trigonal Pb3 S2 Se2 Zn1 (P3m1); vdW-DF (remark: doubtful: it relaxed to a cell whose proportions differ from the given one's by over 8%); mean atomic volume: 34.0 Å³ per atom
tetragonal Mg1 Ni2 Si3 (I4/mmm); r²SCAN; mean atomic volume: 14.2 Å³ per atom
monoclinic Ga8 La1 Sr1 (C2/m), (001) in-plane biaxial strain of +1%; PET-MAD-S 1.6 (machine-learned potential); mean atomic volume: 20.6 Å³ per atom
orthorhombic Cd2 Hg2 S3 Se1 (Pmm2); WC; mean atomic volume: 26.0 Å³ per atom
tetragonal Al5 Pd1 Y1 (P4/mmm), -0.5% strain applied along the [100] axis; rVV10; mean atomic volume: 18.6 Å³ per atom
GeSi6C (Amm2), -0.75% uniaxial strain along [001]; PBEsol; mean atomic volume: 17.6 Å³ per atom
In2Al3BN6 (R3); r²SCAN; mean atomic volume: 11.6 Å³ per atom
orthorhombic Hg1 Na2 S2 Sn1 Te2 (Fmm2), +0.5% strain applied along the [001] axis; HSE06; mean atomic volume: 32.5 Å³ per atom
W2Hf2C3 (C2/m); r²SCAN; mean atomic volume: 12.6 Å³ per atom
orthorhombic Co1 Ni5 Si3 (Amm2); MACE-MPA-0 (machine-learned potential); mean atomic volume: 10.9 Å³ per atom
trigonal Al1 In3 N6 Sc2 (P3m1), (0001) in-plane biaxial strain of +1.2%; PBEsol; mean atomic volume: 11.6 Å³ per atom
tetragonal O5 Ti4 (I4/m), +1% strain applied along the [001] axis; PBEsol; mean atomic volume: 9.9 Å³ per atom
tetragonal S1 Sb2 Sr4 (I4/mmm); PBEsol; mean atomic volume: 35.8 Å³ per atom
hexagonal Cs1 La1 S2 (P6₃/mmc); r²SCAN; mean atomic volume: 32.8 Å³ per atom
Lu4ZrAg5 (P4/mmm); PET-OMat-S (machine-learned potential); mean atomic volume: 22.1 Å³ per atom
Z-phase NbCrN, +1% strain applied along the [110] axis; PBEsol; mean atomic volume: 11.0 Å³ per atom [measured: unstrained NbCrN (P4/nmm): volume 11.36 Å³/atom (diffraction)]